## Hf3NbO8 (I-42m)
MACE-MPA-0 (machine-learned potential) results
formation energy: -3.4 eV per atom

## NiCu3 (Cmmm), +2.4% biaxial strain in the (100) plane
PBEsol results
calculated band gap: 0.0 eV
lab value: unstrained Cu0.75Ni0.25 (alloy, Fm-3m): band gap 0 eV (metallic, no gap)

## CuAs2O4 (P42/mbc)
LDA results
remark: doubtful: the run may have ended in a false, metastable or unconverged electronic or spin state
largest spin moment on one atom: 0.000 μB

## Si11C (Cm), [010]–[001] shear strain: +3%
WC results
density of states within about 0.4 eV of the Fermi level: 0.083 states/eV per atom

## ilmenite-type MnSnO3
PBE results
lattice constant a: 5.415 Å
lattice constant c: 14.64 Å
density: 5.938 g/cm³
mean distance to the nearest neighbour: 2.083 Å
lab value: a = 5.359, c = 14.505 Å (diffraction)

## AlN, -0.5% uniaxial strain parallel to [0001]
MEAM (force field) results
volume: 10 Å³ per atom
lab value: unstrained AlN (P63mc): volume 10.43 Å³/atom (diffraction)

## LiZnC12 (P6/mmm), fixed LiMgC12 cell
PBEsol results
density of states within about 0.4 eV of the Fermi level: 0.178 states/eV per atom

## CuPt-ordered GaAlAs2, uniaxial [0001] strain of +1.5%, laterally clamped
GFN1-xTB (tight binding) results
lowest optical phonon at the zone centre (negative if imaginary): 46.51 cm⁻¹

## HfZr3O8 (P-4m2)
PBEsol+SOC results
electron effective mass: 0.81 electron masses

## Ag3Cu3Sn2 (Pm)
PBEsol results
formation energy: 0.0 eV per atom

## Nb5N6 (P63/mcm)
PBE results
remark: doubtful
density of states within about 0.4 eV of the Fermi level: 0.293 states/eV per atom

## GaAl2N3 (P3m1)
PBEsol results
remark: doubtful
electron effective mass: 0.25 electron masses

## LiLaAg2 (P4/mmm), -1.6% uniaxial strain parallel to [110]
LDA (VWN) results
density of states within about 0.2 eV of the Fermi level: 0.651 states/eV per atom
mean Fermi velocity: 5.171 10⁵ m/s

## MnNiAsBr (P3m1)
PBEsol results
density of states within about 0.2 eV of the Fermi level: 0.520 states/eV per atom
mean Fermi velocity: 2.751 10⁵ m/s
spin polarisation near the Fermi level: 51.13 %
largest spin moment on one atom: 3.360 μB

## IrCo2NiSi8 (R3m)
SevenNet-l3i5 (machine-learned potential) results
remark: without LO-TO splitting
highest zone-center phonon: 405 cm⁻¹

## Mn3Ge (P63/mmc)
PBE results
density: 8.186 g/cm³
mean distance to the nearest neighbour: 2.515 Å
lattice constant a: 5.163 Å
lattice constant c: 4.174 Å
mean distance from the Ge site to its 12 nearest neighbours: 2.588 Å
lab value: a = 5.347 Å (D0_19, composition Mn3.4Ge)

## SnSi2O6 (C222)
PBEsol results
formation energy: -2.3 eV per atom

## Fe6PtNi (P4/mmm), -0.75% uniaxial strain along [110]
PBEsol results
magnetic moment: 2.1 μB per atom

## Te2GeO6 (P21/c)
PBE0@PBE results
calculated smallest direct gap: 6.134 eV

## AlB5N3As3 (Cm)
vdW-DF-cx results
density of states within about 0.4 eV of the Fermi level: 0.049 states/eV per atom

## 2H-SnS2 (P-3m1), +2.4% biaxial strain in the (0001) plane
PBE+D3(BJ) results
remark: doubtful
mean electronic relative permittivity: 8.579
lab value: unstrained SnS2 (P-3m1): electronic permittivity 7.6 (in the basal plane, infrared reflectivity)

## CoZnO2 (Cm), -2% biaxial strain in the (001) plane
PBEsol results
lattice constant a: 11.63 Å
lattice constant b: 3.143 Å
lattice constant c: 7.744 Å
density: 5.683 g/cm³
mean distance to the nearest neighbour: 1.943 Å
shortest distance from O to its first shell of neighbours: 1.928 Å

## YScGa2O6 (P-3m1), (10-10) in-plane biaxial strain of -1.5%
r2SCAN results
volume: 12 Å³ per atom

## Zr3C2 (P63/mmc)
SCAN results
density of states within about 0.2 eV of the Fermi level: 0.232 states/eV per atom

## Sr2ZrHfO6 (P4/mmm)
PBEsol results
calculated smallest direct gap: 3.711 eV

## ScTe (P63/mmc), -1.5% uniaxial strain along [11-20]
PBEsol results
calculated band gap: 0.0 eV

## HfTa3Si4 (Pmmn)
SCAN results
density of states within about 0.4 eV of the Fermi level: 0.398 states/eV per atom

## wurtzite LiCl
GW (G0W0@PBE) results
calculated smallest direct gap: 8.891 eV
lab value: LiCl (NaCl structure, Fm-3m): band gap 9.4 eV

## Sn2CS (P63/mmc)
rSCAN results
calculated band gap: 0.0 eV

## Pb2Si4C3Ge3 (P3m1), under an applied pressure of 1 GPa
PBE results
calculated band gap: 0.0 eV

## CuCrS2 (R3m), (0001) in-plane biaxial strain of +3%
LAK results
magnetic moment: 0.8 μB per atom

## Hg4SnSeTe4 (R3m)
LDA results
volume: 26 Å³ per atom